According to LDA, the (001) face of MnP-type PtGe (12.3 Å film) (remark: doubtful: it includes the strain energy of another functional's geometry) has a surface energy of 1.48 J/m2. According to GGA-PBE, the (100) surface of KMnP (space group P4/nmm) (5.7 Å film) (remark: not the ground state) has a work function of 2.84 eV. At the PET-MAD-S 1.6 (machine-learned potential) level, monoclinic YScGaAl3N6 (space group C2, #5) shows a bulk modulus of 218 GPa. According to HSE, the (001) surface of AlPO4 (space group P21) (13.5 Å film) has a calculated smallest direct gap of 6.252 eV. At the PBEsol+D3 level, monoclinic ordered Ge0.5Si0.5P (space group Cm, #8) (remark: doubtful: the gap is so narrow that the bands may be inverted) shows an electron effective mass of 0.31 m_e. According to GGA-PBEsol, the (0001) surface of hcp Cu (space group P63/mmc) (10.3 Å film) has a work function of 4.96 eV. In experiments on Cu (Fm-3m), the work function is 4.65 eV (clean metal electrode). At the LDA level, the (11-20) face of hexagonal NbB2 (7.7 Å film) shows a calculated band gap of 0.00 eV. Experimentally, bulk NbB2 (AlB2 type, P6/mmm) has a band gap of 0 eV (a metal, no gap). According to LAK, monoclinic In2GeSiO7 (space group Cm, #8) (remark: doubtful) has a hole mass (harmonic mean over directions) of 1.984 m_e. According to PBE+D3(BJ), monoclinic WMoS2Te2 (space group Pm, #6) has a density of states within about 0.4 eV of the Fermi level of 0.301 states/eV per atom. At the PET-OMat-S (machine-learned potential) level, the (001) face of orthorhombic LaLuO3 (space group Pnma, #62) (5.8 Å film) shows a surface energy of 1.12 J/m2. At the PET-MAD-S 1.6 (machine-learned potential) level, the (110) face of rock-salt ScN (space group Fm-3m, #225) (4.7 Å film) shows a surface energy of 3.35 J/m2. According to GGA-PBE, the (001) face of monoclinic Al4GeO8 (space group C2/m, #12) (15.2 Å film) has an electron affinity of 4.69 eV. At the GGA-PBEsol level, a (110) thin film of AlCu (about 14 Å thick) shows a lattice constant a of 3.236 Å, a lattice constant b of 4.010 Å, a mean distance to the nearest neighbour of 2.556 Å and a height between the outermost atoms of 12.29 Å. According to GGA-PBE, the (11-20) face of trigonal LiNbO3 (10.1 Å film) has a calculated smallest direct gap of 3.139 eV. Measurements on bulk LiNbO3 (R3c) find a smallest direct gap of 3.8 eV (single crystal, optical absorption). At the GGA-PBE level, the (010) face of orthorhombic WTiO4 (space group Cmmm, #65) (3.5 Å film) shows a mean distance to the nearest neighbour of 1.939 Å, a distance between the film's outermost nuclei of 2.569 Å and a shortest distance between two atoms of 1.927 Å. At the LAK level, substitutional In on the Si site (next to 1 Si and 3 Sn) in trigonal Si3CSn2 (space group P3m1, #156) (1 in 12) shows a density of states within about 0.4 eV of the Fermi level of 0.162 states/eV per atom. At the rSCAN level, rock-salt AlP shows a density of states within about 0.4 eV of the Fermi level of 0.274 states/eV per atom. At the r2SCAN+D3(BJ) level, a 2D form of alpha-V2O5 (2 layers) shows a cleavage energy of 0.50 J/m2. At the HSE level, the (10-10) surface of Sc2InN3 (space group P-3m1) (14.0 Å film) shows a calculated smallest direct gap of 0.915 eV. At the GGA-PBE level, monoclinic CoPtNiAl3 (space group C2/m, #12) shows a shortest distance between two atoms of 2.474 Å. At the r²SCAN level, tetragonal Ti4Nb3Al9 (space group P4/mmm, #123) shows a lattice constant a of 5.625 Å and a lattice constant c of 8.182 Å. Experimentally, it has a = 5.607, c = 8.27 Å (X-ray diffraction). At the GGA-PBEsol level, the (10-10) surface of Pb3STe2 (space group P-3m1) (7.8 Å film) (remark: doubtful: it includes the strain energy of another functional's geometry) shows a surface energy of 0.42 J/m2. At the r²SCAN level, the (010) face of monoclinic Y2Sc3AlN6 (space group C2/m, #12) (14.6 Å film) shows a surface energy of 2.42 J/m2. According to GGA-PBEsol, a neutral N-site vacancy (next to 3 Al and 3 Sc) in trigonal ScInAlN3 (space group P3m1, #156) (24-atom cell) (remark: doubtful) has a net spin moment of the cell of 0.291 μB and a largest spin moment on one atom of 0.047 μB.